formula	symmetry	system	observed	theory	remark	result
V3MoO6	R3, no. 146	-	-	r²SCAN	doubtful	magnetic moment per atom 0.30 μB per atom
PbSe	Cmcm, no. 63	at 4 GPa	PbSe (Fm-3m) at ambient pressure: volume = 28.71 Å³/atom (diffraction)	rev-vdW-DF2	-	mean atomic volume 26.3 Å³ per atom
Ga6TeSe2S3	-	isolated sheet, -1.6% uniaxial strain along a shortest lattice vector	-	r2SCAN+D3(BJ)	doubtful	ionization potential (IP) 6.20 eV
Co2InNi	Cmmm, no. 65	on the lattice of Co2PdNi	-	GGA-PBE	-	magnetic moment per atom 0.70 μB per atom
ordered GaTe0.5Se0.5	R3m, no. 160	-2% biaxial strain in the (0001) plane	-	LDA	-	energy difference ΔE with respect to the unstrained lattice 6.769 meV atom⁻¹; average in-plane normal stress (+ tensile, − compressive) -2.161 GPa
HfZr2TiSe8	Amm2, no. 38	-	-	GGA-PBE	doubtful: the gap is so narrow that the bands may be inverted	electron effective mass 1.58 m_0
InGaAl2O6	R3, no. 146	-	-	HSE06@PBE	-	theoretical lowest direct bandgap 4.507 eV
zinc-blende ZnSe	F-43m	-	bulk modulus = 59.5 GPa (cubic, single crystal, 298 K, from single-crystal elastic constants at constant E)	GGA-PBE	-	bulk elastic modulus 61 GPa
TiMoCo6	P-6m2	+2.4% biaxial strain in the (0001) plane	-	r²SCAN	-	density of states within about 0.2 eV of the Fermi energy 0.865 states/eV per atom; energy difference ΔE with respect to the unstrained lattice 20.61 meV atom⁻¹; average in-plane normal stress (+ tensile, − compressive) 11.64 GPa
Hf3NbO8	Pm-3m, no. 221	-	-	MACE-MPA-0 (machine-learned potential)	-	frequency of the lowest Γ-point optical mode (negative values denote imaginary frequencies) -228.7 1/cm
CsCl-type AgLa	Pm-3m	+2% biaxial strain in the (001) plane	-	r²SCAN	-	density of states within about 0.2 eV of the Fermi energy 0.906 states/eV per atom; avg. Fermi velocity v_F 5.180 10⁵ m/s
FeMg2TaO6	Fm-3m, no. 225	-	-	GGA-PBE	-	magnetic moment per atom 0.10 μB per atom
ordered PbGe0.5Si2.5	Cm, no. 8	-1% uniaxial strain along [010]	-	GGA-PBEsol	-	mean atomic volume 24.2 Å³ per atom
BaAl2ZrS6	I-42m	-	-	HSE06@PBE	-	theoretical band gap 1.42 eV
KI	-	sheet	-	r²SCAN	doubtful: it includes the strain energy of another functional's geometry	ΔH_f -1.74 eV/atom
Al3AsSb2	Imm2	-	-	revPBE	-	theoretical band gap 1.10 eV